orthorhombic NbPdTi2 (space group Cmmm, orthorhombic) by LDA → theoretical band gap 0.00 eV
monoclinic Ba2CaS4Sr (space group P2/m, monoclinic) by DD-r²SCANH → theoretical band gap 3.89 eV
Al5PSb4 (space group I-4) by LDA → theoretical band gap 1.17 eV
orthorhombic O4PSc (space group Cmmm, orthorhombic), in the ScSbO4 lattice by WC (remark: doubtful: the gap is so narrow that the bands may be crossed or inverted) → theoretical band gap 0.13 eV; vs experimental value: unstrained O4PSc (I41/amd): band gap = 7.2 eV
tetragonal Cs3RbTe2 (space group P-4m2, tetragonal), (001) plane strained biaxially by -1.5% by DD-RSH-CAM+SOC → theoretical band gap 3.49 eV
chalcopyrite CuGaS2 (space group I-42d, tetragonal), uniaxial strain ∥ [110]: -2% by LDA → theoretical band gap 0.98 eV; vs experimental value: unstrained CuGaS2 (I-42d): band gap = 2.4 eV
alpha-Al4C4Si, (0001) plane strained biaxially by +1.5% by HSE → theoretical band gap 1.94 eV; vs experimental value: unstrained Al4C4Si (hexagonal wurtzite-type Al4C4Si, P63mc): band gap = 2.5 eV (phase modulated spectroscopic ellipsometry)
trigonal Mo2STe3 (space group P-3m1, trigonal), (0001) plane strained biaxially by -3% by LDA → theoretical band gap 0.00 eV
monoclinic AlLa3Tl2 (space group C2/m, monoclinic) by HSE → theoretical band gap 0.00 eV
tetragonal AgB2CuS4 (space group I-4, tetragonal), (100) plane strained biaxially by -1.2% by r²SCANh → theoretical band gap 2.73 eV
tetragonal AsCa2K2P (space group P4mm, tetragonal) by LDA → theoretical band gap 1.43 eV
monoclinic AuNbTa3 (space group Cm, monoclinic) by GGA-PBEsol → theoretical band gap 0.00 eV